Within r2SCAN meta-GGA, Al2 B2 Mn2 Ni1 in Cmmm is found to have a net magnetization of 0.00 μB/atom. When Ba5Si8O21 (C2/c) is measured, the volume is 15.52 Å³/atom (diffraction). Within PBE0, Ba5Si8O21 in C2/c is found to have a volume per atom of 15.8 A^3/atom. Mg1 Ni1 P1 in F-43m was studied in r2SCAN meta-GGA, where its G-modulus equals 41.2 GPa and its tensile modulus equals 111 GPa. TaO(AsO4) in Pnma was studied in HSE06 hybrid DFT, where its ΔE_f equals -2.13 eV per atom. Within HSE06+D3, As2 Bi4 S3 in P-3m1 is found to have a net magnetization of 0.00 μB/atom. Cu1 Li2 Si1 in F-43m was studied in r2SCAN meta-GGA, where its G-modulus equals 54.8 GPa and its tensile modulus equals 132 GPa. Within r2SCAN meta-GGA, Ti3Cu2O in P4132 is found to have a G-modulus of 91 GPa and a tensile modulus of 229 GPa. Experiment gives In1 Se2 Tl1 (I4/mcm) an electron mobility of 225 cm²/(V s). In1 Se2 Tl1 in R3m (temperature: 300, bands: hse06, carriers: electrons, doping: 19) was studied in AMSET without the carriers' screening of phonons (r2SCAN's bands fitted to HSE06's, with spin-orbit coupling), where its μ_n at 300 K from AMSET equals 93 cm²/(V s), its AMSET-calculated n-type mobility at 300 K along the axis with the second-highest mobility equals 76 cm²/(V s), its ratio of POP to total scattering rate for electrons in the pristine crystal at T = 300 K equals 99 %, its 1/τ_POP (electrons, pure crystal, 300 K) equals 73.5 per ps, its electron mobility at n = 10¹⁹ cm⁻³ and 300 K (AMSET) equals 81 cm²/(V s) and its σ (AMSET, n_e = 10¹⁹ cm⁻³, T = 300 K) equals 131 S/cm. Ba3 Ni1 O4 in Pmmm was studied in r2SCAN+U, where its volume per atom equals 17.7 A^3/atom. Within r2SCAN meta-GGA, chalcopyrite ZnGeAs2(100) surface is found to have a surface energy per unit area of 0.80 J m⁻². Within r2SCAN+rVV10, the (-213) surface of Ag3CuSi2Te6 in P1 is found to have a surface energy per unit area of 0.38 J m⁻². Within r2SCAN+rVV10, Sb1 Sc2 Te1 in R-3m is found to have a net magnetization of 0.00 μB/atom. C1 N2 Zn1 in I-4m2 (temperature: 300) was studied in Boltzmann equation in PET-MAD, on a structure that the potential relaxed and DFT didn't, where its average κ_L at 300 K (MLIP, BTE) equals 7.97 W m⁻¹ K⁻¹, its MLIP-BTE lattice thermal conductivity κ_L in the best-conducting direction at 300 K equals 9.29 W m⁻¹ K⁻¹, its lattice thermal conductivity along the least conductive direction at 300 K (BTE, machine-learned potential) equals 5.35 W m⁻¹ K⁻¹, its lattice thermal conductivity anisotropy ratio κ_max/κ_min at 300 K (BTE, machine-learned potential) equals 1.74, its average isotopically pure lattice thermal conductivity at 300 K (BTE, machine-learning potential) equals 8.10 W m⁻¹ K⁻¹ and its average fractional linewidth Γ/ω at T = 300 K from the phonon BTE with an ML potential equals 4.15 %. Within r2SCAN meta-GGA, Mo1 Tc7 Y1 Zr3 in P3m1 is found to have a computed E_g of 0.00 eV. Ba9 Br16 Sn5 in P3m1 was studied in r2SCAN meta-GGA, where its difference in reflectivity between polarization directions at a wavelength of 555 nm equals 2 points. Within r2SCAN meta-GGA, Ba2 C3 in C2/m is found to have a volume per atom of 20.8 A^3/atom.